First-principles data

Calculations on LaSc₃Te₆ (P2₁/m, No. 11) with r²SCAN+rVV10 yield an energy of formation of -1.5 eV per atom. With r²SCAN+rVV10, we obtain for VTe₄ (P4/mcc, No. 124) an energy of formation of -0.2 eV per atom. Calculations on Ca₉Sn₃O₂ (P3̄m1, No. 164) with Boltzmann equation in r²SCAN yield a share of the lattice thermal conductivity that is tunnelling between modes at 300 K by the Boltzmann equation in r2SCAN of 9.99 %, a ratio of the best direction's lattice thermal conductivity to the worst's at 300 K by the Boltzmann equation in r2SCAN of 1.09, a lattice thermal conductivity in its worst direction at 300 K by the Boltzmann equation in r2SCAN of 4.00 W/(m K), a mean width of the phonons, as a share of their frequency, at 300 K by the Boltzmann equation in r2SCAN of 1.88 % and a mean lattice thermal conductivity at 300 K by the Boltzmann equation in r2SCAN of 4.23 W/(m K). Calculations on AgSbCl₄ (C2/c, No. 15) with HSE06 yield a calculated band gap of 3.4 eV. Calculations on Bi₆MgO₁₂ (R3̄, No. 148) with r2SCAN yield a volume of 15 Å³ per atom. With r2SCAN, we obtain for LaNiAg (Cmcm, No. 63) a net moment of 0.0 μB per atom. Calculations on NaGdTi2O6 (Pmn21) with HSE06, on the structure from r²SCAN+U yield an electronic permittivity of 5.09. Calculations on NaMg₉Ag₂ (I4₁/amd, No. 141) with Meep, on r²SCAN yield a wire-grid extinction ratio at 365 nm of 18.7 dB and a wire-grid transmittance at 365 nm of 73 %. With r2SCAN, we obtain for Pt₇Ga (Fm3̄m, No. 225) a calculated band gap of 0.0 eV. In experiments on GdScO3 (Pnma), the thermal conductivity is 3.5 W/(m K) (350 K, 3-omega). With Boltzmann equation in r²SCAN, we obtain for GdScO₃ (P6₃cm, No. 185) (temperature: 300, grain: 20) (remark: without scattering by spins) a mean lattice thermal conductivity at 300 K by the Boltzmann equation in r2SCAN of 10.97 W/(m K), a lattice thermal conductivity in its worst direction at 300 K by the Boltzmann equation in r2SCAN of 10.22 W/(m K), a ratio of the best direction's lattice thermal conductivity to the worst's at 300 K by the Boltzmann equation in r2SCAN of 1.11 and a mean lattice thermal conductivity in r2SCAN at 300 K in grains of 20 nm of 3.63 W/(m K). With r2SCAN, we obtain for CeHf₇O₁₆ (P1, No. 1) a lattice thermal conductivity along a at 300 K by the Boltzmann equation in r2SCAN of 6.14 W/(m K), a lattice thermal conductivity along b at 300 K by the Boltzmann equation in r2SCAN of 6.20 W/(m K), a lattice thermal conductivity along c at 300 K by the Boltzmann equation in r2SCAN of 5.89 W/(m K), a free path beyond which half of the heat is carried at 300 K by the Boltzmann equation in r2SCAN of 54.4 nm, a mean lattice thermal conductivity with one isotope of each element at 300 K by the Boltzmann equation in r2SCAN of 5.91 W/(m K) and a share of the heat-carrying phonons' scattering that is by four-phonon collisions at 300 K by the Boltzmann equation in r2SCAN of 3.7 %. With r²SCANh, we obtain for perovskite LaYO₃ a calculated band gap of 6.0 eV.